Calculated properties

rhombohedral aluminum fluoride, ε<sub>biax</sub> = +3% in the (0001) plane, all other strains zero
functional: BLYP
remark: doubtful
calculated band gap: 6.76 eV
measured: unstrained AlF3 (R-3c): band gap = 11.0 eV (approximate value)

hcp Mg in P63/mmc, at 0.5 GPa
functional: DFT-PBEsol
calculated band gap: 0.00 eV
measured: Mg (hex, P63/mmc) at ambient pressure: band gap = 0 eV (a metal, no gap)

NaYS2 in R-3m
functional: HSE06@PBE
calculated band gap: 3.33 eV
measured: NaYS2 (R-3m): band gap = 4.01 eV (doped, band edge in photoluminescence excitation)

CaF2 in Fm-3m, -3% biaxial strain in the (001) plane, other dimensions held
functional: DFT-HSE06
calculated band gap: 9.79 eV
measured: unstrained CaF2 (fluorite, Fm-3m): band gap = 12.0 eV

GeSi<sub>3</sub> in P3m1, No. 156, under uniaxial strain of -1% in the [0001] direction
functional: DFT-PBEsol
calculated band gap: 0.23 eV

TiTaWAl<sub>5</sub> in P4/mmm, No. 123
functional: DFT-r2SCAN
calculated band gap: 0.00 eV

zincblende gallium phosphide in F-43m, No. 216, ε<sub>biax</sub> = +2.4% in the (001) plane, all other strains zero
functional: PBE0@PBE
calculated band gap: 2.75 eV
measured: unstrained GaP (zincblende, F-43m): band gap = 2.27 eV (300 K, indirect)

Hf<sub>2</sub>NbC<sub>2</sub>N in P3m1, No. 156
functional: DFT-PBEsol
calculated band gap: 0.00 eV

Cu (copper) in Fm-3m, No. 225, 1.5 GPa
functional: revPBE
calculated band gap: 0.00 eV
measured: Cu (Fm-3m) at ambient pressure: band gap = 0 eV (a metal, no gap)

PdCuSnSb in P3m1
functional: WC
calculated band gap: 0.00 eV

Pb<sub>2</sub>SnSTe<sub>2</sub> in P-3m1, No. 164
functional: LDA (VWN)
remark: doubtful: the gap is so narrow that the bands may be crossed or inverted
calculated band gap: 0.13 eV

TiSi<sub>3</sub>C<sub>4</sub> in P-4m2, No. 115, (001) plane strained biaxially by +1%
functional: HSEsol
calculated band gap: 1.85 eV

HgCdS<sub>2</sub> in P3m1, No. 156, lattice parameters set to HgZnS<sub>2</sub> values
functional: DFT-PBE
calculated band gap: 0.36 eV

Mg<sub>3</sub>Sb<sub>2</sub> (magnesium antimonide) in P-3m1, No. 164
functional: HSE06@PBE
calculated band gap: 0.56 eV
measured: band gap = 0.82 eV (α, 298 K)

AlB<sub>3</sub>N<sub>4</sub> in P-43m, No. 215, [110]–[001] shear strain: +3.38%
functional: GW (G0W0 from PBE)
calculated band gap: 4.92 eV

β-beryllium oxide, [100]–[001] shear strain: +0.75%
functional: PBEsol+D3(BJ)
calculated band gap: 7.20 eV
measured: unstrained BeO (wurtzite, P63mc): band gap = 10.6 eV